Within GGA-PBE, a nanosheet of ordered ZrS0.25Se0.25Te1.5 is found to have a N(E) within ~0.2 eV of E_F of 0.230 states/eV per atom.
MoZr2N3 (P-3m1, trigonal) (constrained to the HfZr2N3 lattice) was studied in PBE+rVV10L, where its N(E) within ~0.2 eV of E_F equals 0.537 states/eV per atom.
CsTlSnF6 (P3m1, trigonal) was studied in GW (G0W0 from PBE), where its calculated E_g (direct) equals 8.320 eV.
Within GGA-PBE, GdH3O3 (P63/m) (-0.5% biaxial strain in the (0001) plane) is found to have a total magnetic moment per atom of 1.00 μB per atom. Measurements on unstrained GdH3O3 (P63/m) find a saturation moment per atom of 0.9986 μB (powder, in a saturating field, 2 K, SQUID magnetisation).
A nanosheet of InSbSTe2 was studied in HSE06@PBE, where its calculated band gap equals 0.54 eV.
Within PET-OMAD-S (machine-learned potential), LiBiTi2O6 (R3, rhombohedral) ((0001)-plane biaxial strain: +3%) is found to have an E(ε) − E(0) of 16.39 meV per atom and an average in-plane stress (σ_xx + σ_yy)/2 (tensile > 0) of 7.526 GPa.
Au2O3 (Fdd2, orthorhombic) (ε_[001] = +0.8%, uniaxial) was studied in AM05, where its m_e* equals 0.95 m₀.
Within DFT-LDA, Sb2Te3 (Pnma, orthorhombic) ((100)-plane biaxial strain: +1%) is found to have a V/N of 32.2 Å³/atom. Experiment gives unstrained Sb2Te3 (R-3m) a volume of 31.24 Å³/atom (diffraction).
Li2VOF3 (P41, tetragonal) was studied in r²SCAN, where its total magnetic moment per atom equals 0.29 μB per atom.
hexagonal CdSe was studied in GGA-PBE, where its softest optical mode frequency at q = 0 (negative if unstable) equals 35.13 1/cm.
BaAg2ZrTe4 (Cmm2, orthorhombic) (ε_[010] = +1%, uniaxial) was studied in GGA-PBE, where its V/N equals 35.8 Å³/atom.
ordered Ga0.75Al0.25As (P-4m2, tetragonal) ((001)-plane biaxial strain: +2%, cell clamped out of plane) was studied in GGA-PBE, where its softest optical mode frequency at q = 0 (negative if unstable) equals 66.48 1/cm.
RuAl2Co (Fm-3m, cubic) (P = 20 GPa) was studied in GGA-PBE, where its N(E) within ~0.2 eV of E_F equals 0.456 states/eV per atom and its mean carrier speed at the Fermi energy equals 5.122 10⁵ m/s.
Within GGA-PBE, PdNi3Ge2Si2 (Pm, monoclinic) ((010)-plane biaxial strain: -1.5%) is found to have a maximum first-shell bond length around palladium of 2.866 Å and an out-of-plane strain ε_⊥ for the (010) orientation of 1.860 %.
SbTaCl8 (P2, monoclinic) was studied in PET-OMat-S+D3(BJ) (machine-learned potential), where its E_f equals -1.44 eV atom⁻¹.
V2Te3 (R-3, rhombohedral) ((0001)-plane biaxial strain: +1%) was studied in GGA-PBE, where its total magnetic moment per atom equals 0.81 μB per atom.